DFT results

We ran SevenNet-0 (machine-learned potential) on Zn<sub>5</sub>Se<sub>4</sub>Te (I-4m2) (+2% biaxial strain in the (100) plane) and found that its average volume per atom is 25 A^3/atom.
We ran PET-MAD-S 1.6+D3(BJ) (machine-learned potential) on Na<sub>2</sub>SrSnO<sub>4</sub> (P-6m2) (-0.8% uniaxial strain along [0001]) and found that its average volume per atom is 16 A^3/atom.
We ran SevenNet-0 (machine-learned potential) on CdTi<sub>2</sub>SnO<sub>6</sub> (R3) and found that its average volume per atom is 13 A^3/atom.
We ran PBEsol on AgYO2 (P63/mmc) (-0.5% biaxial strain in the (11-20) plane) and found that its average volume per atom is 16 A^3/atom.
When Si2GeSn (P-4m2) (+1% biaxial strain in the (110) plane) is calculated with PET-MAD-S 1.6 (machine-learned potential), the average volume per atom is 25 A^3/atom.
When RhMoAl<sub>2</sub> (P4/mmm) is calculated with PBE, the average volume per atom is 14 A^3/atom.
When IrRh<sub>2</sub>NiAl<sub>4</sub> (Pmm2) is calculated with PBEsol, the average volume per atom is 13 A^3/atom.
When LaB<sub>6</sub> (Pm-3m) (at 7.5 GPa) is calculated with PBEsol, the average volume per atom is 10 A^3/atom. In the lab, LaB6 (Pm-3m) at ambient pressure shows a volume of 10.26 Å³/atom (diffraction).
When Ca<sub>2</sub>SrP<sub>2</sub>O<sub>8</sub> (R-3m) (+1.2% uniaxial strain along [0001]) is calculated with PBEsol+D3(BJ), the average volume per atom is 11 A^3/atom.
We ran rev-vdW-DF2 on VMoC (P3m1) (+0.5% biaxial strain in the (11-20) plane) and found that its average volume per atom is 12 A^3/atom.
We ran PBEsol on InGaP<sub>2</sub> (R-3m) and found that its average volume per atom is 18 A^3/atom.
When Pb<sub>2</sub>ZrTiO<sub>6</sub> (P4mm) (P4mm order with 67% unlike pairs) is calculated with PBE, the average volume per atom is 14 A^3/atom.
We ran PBEsol on Ta5CrC6 (C2/m) and found that its average volume per atom is 11 A^3/atom.
When HfNiSi<sub>2</sub> (Pmma) is calculated with PET-MAD-S 1.6 (machine-learned potential), the average volume per atom is 15 A^3/atom.
We ran PBEsol on Lu<sub>3</sub>Mn<sub>3</sub>Ga<sub>2</sub>Si (P-6) and found that its average volume per atom is 17 A^3/atom. In the lab, Lu3Mn3Ga2Si (P-62m) shows a volume of 18.78 Å³/atom (diffraction).
When ErNi4Ag (F-43m) is calculated with MACE-MPA-0 (machine-learned potential), the average volume per atom is 14 A^3/atom.